1. gallium(II) sulfide in R3̄m: hybrid DFT (HSE06) calculated minimum direct energy gap 2.58 eV [lab value: GaS (3-layer polytype, R-3m): band gap 2.55 eV (film, room-temperature photoluminescence)]
2. LuCuCd₂Se₄ in Pnma: hybrid DFT (HSE06) calculated minimum direct energy gap 1.68 eV
3. ScCr₂Ga in Fm3̄m: hybrid DFT (HSE06) calculated minimum direct energy gap 1.85 eV
4. CsNa₂CuO₂ in Pnnm: hybrid DFT (HSE06) calculated minimum direct energy gap 3.42 eV
5. LuCuO₂ in R3̄m: hybrid DFT (HSE06) calculated minimum direct energy gap 4.07 eV
6. Sn₂SiSe₄ in Pc: r²SCANh calculated minimum direct energy gap 1.54 eV, ρ 4.35 g/cm^3
7. LiAl(BF₄)F₃ in R3: hybrid DFT (HSE06) calculated minimum direct energy gap 9.11 eV
8. cesium hexafluorogermanate in Fm3̄m: hybrid DFT (HSE06) calculated minimum direct energy gap 8.75 eV
9. Cu₂P₂SeS in P2₁: hybrid DFT (HSE06) calculated minimum direct energy gap 1.51 eV
10. BeP2N4 in I-4: hybrid DFT (HSE06) calculated minimum direct energy gap 5.17 eV, ρ 3.33 g/cm^3, formation energy ΔEcp relative to the most competing phases 109 meV atom⁻¹
11. K3BiF6 in Fm-3m: hybrid DFT (HSE06) calculated minimum direct energy gap 5.96 eV, ρ 3.39 g/cm^3, formation energy ΔEcp relative to the most competing phases 89 meV atom⁻¹
12. indium(I) tetrafluoroborate in Pnma: hybrid DFT (HSE06) calculated minimum direct energy gap 5.38 eV
13. ReSeS in F-43m: hybrid DFT (HSE06) calculated minimum direct energy gap 1.64 eV [lab value: ReSeS (alloy, P-1): optical gap 1.39 eV (exciton peak in optical absorption)]
14. Ca₃BiBr₃ in Pm3̄m: hybrid DFT (HSE06) calculated minimum direct energy gap 2.40 eV
15. Mg2SnCl6 in P-31m: hybrid DFT (HSE06) calculated minimum direct energy gap 4.06 eV
16. β-stannous tungstate: hybrid DFT (HSE06) calculated minimum direct energy gap 4.62 eV [lab value: band gap 2.7 eV (β (cubic), direct, approximate)]